{"formula": "TaNSe", "sg": "P21/c", "xc": "LAK", "remark": "doubtful: so small a gap may close between the k-points", "calculated E_g [eV]": 0.0}
{"formula": "AgCu", "sg": "P3m1, #156", "case": "-2.25% (11-20) biaxial strain, out-of-plane dimension fixed", "xc": "PBEsol", "D(E) averaged from about 0.2 eV below to about 0.2 eV above E_F [states/eV per atom]": 0.280, "mean magnitude of the group velocity on the Fermi surface [10⁵ m/s]": 11.16, "⟨σ_∥⟩ (tension positive) [GPa]": -7.586}
{"formula": "Mg2AuAg", "sg": "Fm-3m", "case": "+3% biaxial strain in the (111) plane, other dimensions held", "xc": "LDA", "D(E) averaged from about 0.2 eV below to about 0.2 eV above E_F [states/eV per atom]": 0.273, "mean magnitude of the group velocity on the Fermi surface [10⁵ m/s]": 12.57, "⟨σ_∥⟩ (tension positive) [GPa]": 5.688}
{"formula": "TaW", "sg": "P2/m, #10", "case": "+1% axial strain in the [100] direction", "xc": "r2SCAN+SOC", "D(E) averaged from about 0.2 eV below to about 0.2 eV above E_F [states/eV per atom]": 0.753}
{"formula": "P2Se3", "case": "2D slab, uniaxial strain of +1% in the sheet plane, transverse to the shortest primitive vector", "xc": "HSEsol", "remark": "doubtful: the k-points may have missed a band edge, or a crossing of bands", "calculated E_g [eV]": 2.6}
{"formula": "Cu2Ag5In3", "sg": "Pm, #6", "xc": "PBE", "unit-cell parameter a [Å]": 6.648, "cell parameter along the b axis [Å]": 3.136, "length of lattice vector c [Å]": 9.391, "crystallographic density D_x [g/cm3]": 8.739, "⟨d_NN⟩ [Å]": 2.760, "cell angle beta (conventional cell) [degrees]": 101.2}
{"formula": "Pb2ZrTiO6", "sg": "P4/mmm", "xc": "r2SCAN", "formation energy from the elements [eV/atom]": -2.6}
{"formula": "ordered Mg0.5Zn0.5SiO3", "sg": "Cm, #8", "case": "(100) plane strained biaxially by +0.5%", "xc": "PBEsol", "longest center-to-vertex distance in the Mg coordination polyhedron [Å]": 2.268, "perpendicular strain ε_⊥ along the (100) normal [%]": -0.712}
{"formula": "rutile SnO2", "sg": "P42/mnm", "case": "-1% biaxial strain in the (001) plane", "xc": "SevenNet-l3i5 (machine-learned potential)", "strain energy [meV atom⁻¹]": 2.102, "⟨σ_∥⟩ (tension positive) [GPa]": -2.705}
{"formula": "ordered Mg1.5Zn0.5SiO4", "sg": "R-3m, #166", "xc": "SevenNet-0 (machine-learned potential)", "formation energy from the elements [eV/atom]": -2.6}
{"formula": "SnTe", "sg": "Fm-3m, #225", "case": "in the GeTe lattice", "xc": "r2SCAN", "remark": "doubtful", "D(E) averaged from about 0.2 eV below to about 0.2 eV above E_F [states/eV per atom]": 0.078}
{"formula": "WPtSe4", "sg": "P2/m, #10", "xc": "PET-OMat-S (machine-learned potential)", "remark": "doubtful: it includes the strain energy of another functional's geometry", "formation energy from the elements [eV/atom]": -0.2}
{"formula": "TiVO4", "sg": "Cmmm", "xc": "MACE-MPA-0 (machine-learned potential)", "V/N [Å3/atom]": 11}
{"formula": "A15 Mo3Si", "sg": "Pm-3n, #223", "case": "(110) plane strained biaxially by -2%", "measured": "unstrained Mo3Si (Pm-3n): volume 14.64 Å³/atom (diffraction)", "xc": "PBE", "V/N [Å3/atom]": 14}
{"formula": "Hg7S6Se", "sg": "Imm2", "xc": "LDA", "formation energy from the elements [eV/atom]": -0.3}
{"formula": "C", "case": "2D slab", "xc": "PBE", "WF [eV]": 4.2}